- α-disodium disulfide, (10-10) surface plane, 11.1 Å thick layer: HSE06@PBE EA 3.01 eV
- chalcopyrite AIS, (110) surface plane, 8.2 Å thick layer: HSE06@PBE EA 4.38 eV
- GeSiO4 (C2221, no. 20), (110) surface plane, 10.0 Å thick layer: DFT (PBE) EA 4.46 eV
- Zn2SO (Cm, no. 8), (010) surface plane, 10.4 Å thick layer: DFT (PBEsol) EA 4.22 eV
- Ta2O5 (Cmmm), (010) surface, 6.5 Å film: DFT (PBE) EA 3.66 eV; vs observed: Ta2O5 (phase not stated): electron affinity = 3.2 eV
- zincblende gallium(III) phosphide, (110) surface plane, 17.3 Å thick layer: PBE+D3(BJ) EA 4.19 eV; vs observed: electron affinity = 3.74 eV ((110) face, photoemission ionisation energy less the band gap)
- beta-NaFeO2-type magnesium silicon nitride, (100) surface plane, 10.6 Å thick layer: PBE+D3 EA 2.33 eV
- zinc gallium sulfide, (101) surface slab, around 9 Å in thickness, indices relative to the ordered structure's axes, outermost S exchanged for O: HSE06@PBE EA 3.80 eV
- beta-dimagnesium silicide, (110) surface plane, 8.9 Å thick layer: PBE+D3(BJ) EA 3.27 eV
- MgZnO2 (Cm, no. 8), (010) surface plane, 8.2 Å thick layer: DFT (PBEsol) EA 3.66 eV
- GeSiN2O (P21, no. 4), (100) surface plane, 19.2 Å thick layer: PBE0@PBE EA 2.94 eV
- GaAlSb2 (P-4m2, no. 115), (100) surface plane, 15.2 Å thick layer: DFT (PBEsol) EA 4.23 eV